Calculated properties

Al2PAs [P3m1], +1% uniaxial strain along [0001] by DFT (LDA) → electron effective mass 0.32 m₀
GeSb2STe3, 2D form, +1.6% uniaxial strain along a shortest lattice vector by DFT-PBEsol → ⟨dNN⟩ 2.871 Å, thickness excluding van der Waals radii 10.37 Å, shortest center-to-vertex distance in the Ge coordination polyhedron 2.771 Å, longest Ge bond length in the first coordination shell 2.788 Å, resulting in-plane strain in the transverse direction -0.394 %
hcp Co by DFT-PBE → net spin moment 1.62 μB/atom [experiment: saturation moment per atom 1.71 μB]
CuAu-ordered InGaSb2 by PBE+D3 (remark: doubtful: the k-mesh, or the interpolation on it, may be too coarse) → longitudinal sound velocity vl (polycrystalline) 3.714 km/s, polycrystalline transverse sound velocity 2.063 km/s, Debye temperature (elastic) 214.6 K
Sr2HfSnO6 [I4/m, #87] by SevenNet-0 (machine-learned potential) (remark: without LO-TO splitting) → top zone-centre optical mode 751 cm^-1
fcc W by SevenNet-0 (machine-learned potential) → mean atomic volume 16.5 A^3/atom [experiment: W (Im-3m): volume 15.85 Å³/atom (diffraction)]
W3GeSi5 [Fmm2, #42], at 5 GPa by DFT-PBEsol → unit-cell parameter a 4.521 Å, unit-cell parameter b 13.56 Å, unit cell dimension c 7.826 Å, volumetric mass density 10.58 g/cm3, ⟨dNN⟩ 2.579 Å, shortest center-to-vertex distance in the Ge coordination polyhedron 2.602 Å
Ba3Cd2As4 [C2/m], +0.5% biaxial strain in the (100) plane by CHGNet 0.3.0+D3(BJ) (machine-learned potential) → strain energy per atom 0.178 meV atom⁻¹, mean in-plane normal stress in the tension-positive convention 0.189 GPa
CaCoCO2 [P4/mmm, #123] by DFT-PBEsol → electronic DOS in a window of about ±0.2 eV centered on the Fermi energy 0.647 states/eV per atom, spin polarisation near the Fermi level -46.22 %, maximum local spin moment 0.662 μ_B
Mg2ZnO3 [P-3m1], +1.5% biaxial strain in the (0001) plane by DFT-PBEsol → strain along the (0001) plane normal -0.793 %
Hg2PF [R3m, #160], at 6 GPa by DFT-PBEsol (remark: doubtful) → ⟨vF⟩ 5.179 10⁵ m/s
Cs2ZnSeSO6 [R-3m, #166], R-3m order with 100% unlike pairs by MACE-MPA-0 (machine-learned potential) → max. Γ phonon freq. (computed cell) 848.0 cm^-1, total energy with respect to the R3m-ordered phase 0.981 meV atom⁻¹
Ba2YFe3O8 [P4/mmm] by PBE+U → unit-cell parameter a 3.950 Å, unit cell dimension c 11.98 Å [experiment: a = 3.917, c = 11.825 Å (295 K, neutron powder diffraction)]
Sc2Sb4Te9, 2D form by DFT-PBEsol → IP 4.96 eV
Al8Se5S3 [P3m1, #156] by PET-OMat-S+D3(BJ) (machine-learned potential) → single-crystal elastic constant C44 8.53 GPa
tetragonal ZrH2 by DFT-r2SCAN → formation energy from the elements -0.64 eV per atom [experiment: formation enthalpy -40.4 kcal/mol (single crystal, 298.15 K)]